Calculated properties

At the DFT-LDA level, CaLaZnNbO6 (space group P1, no. 1) (remark: doubtful) shows a mean electron mass of 1.44 m_e.

According to AM05, SbSO (space group I4/mmm, no. 139) has a volume of 17.5 Å³/atom.

According to WC, WRh4 (space group I4/m) has a volume of 14.0 Å³/atom.

At the DFT (PBEsol) level, Na4Br3Cl (space group Amm2) shows an energy of formation of -1.62 eV/atom.

At the optPBE-vdW level, Ir2B (space group P6_3/mmc, no. 194) shows a density of states within about 0.2 eV of the Fermi level of 0.697 states/eV per atom.

According to SevenNet-0+D3(BJ) (machine-learned potential), BiSBr (space group P3m1) (remark: without LO-TO splitting) has a top optical phonon of 246 cm-1. Measurements on BiSBr (Pnma) find a highest zone-centre phonon of 287 cm⁻¹ (at room temperature, by Raman spectroscopy, on crystals).

At the DFT (PBEsol) level, BaCuSn (space group P6_3/mmc, no. 194) shows an elastic constant C33 of 61.44 GPa, an elastic constant C44 of 19.60 GPa, a Drude plasma energy (mean over directions) of 4.246 eV, a Drude plasma energy (in the basal plane) of 5.044 eV, a Drude plasma energy (along c) of 1.787 eV and a resistivity times mean free path, ρλ (mean over directions) of 15.38 10⁻¹⁶ Ω m².

According to DFT (PBEsol), LaYSe3 (space group Fdd2, no. 43) has a bulk modulus of 39 GPa.

According to PBEsol+SOC, SrHfCuAs2 (space group I-4m2, no. 119) has a density of states within about 0.2 eV of the Fermi level of 0.717 states/eV per atom.

At the DFT (PBEsol) level, Ba2SrTiSn2O9 (space group P-3m1, no. 164) shows a shear modulus (Hill average) of 99.96 GPa, a Young's modulus (Hill average) of 248.9 GPa, an elastic constant C11 of 296.7 GPa, an elastic constant C12 of 96.26 GPa, an elastic constant C13 of 96.64 GPa and an elastic constant C33 of 290.4 GPa.

At the r2SCAN meta-GGA level, NiAu2Zn3 (space group P4/mmm) shows an energy of formation of -0.21 eV/atom.

According to r2SCAN+rVV10, AgCuMgSiTe4 (space group I-4) has a volume of 29.0 Å³/atom.

At the r2SCAN+D3(BJ)-ATM level, Mg3Zn5Ge4 (space group P-43m) shows a volume of 18.6 Å³/atom.

According to DFT (PBEsol), LiSb3O4I2 (space group Amm2, no. 38) has an elastic Debye temperature of 270.8 K.

According to SevenNet-0 (machine-learned potential), GdY5Ag4Al2 (space group I4/mmm) has an energy of formation of -0.38 eV/atom.

According to SevenNet-l3i5 (machine-learned potential), HfNb2Ni6Ga3 (space group Immm, no. 71) has a volume of 13.7 Å³/atom.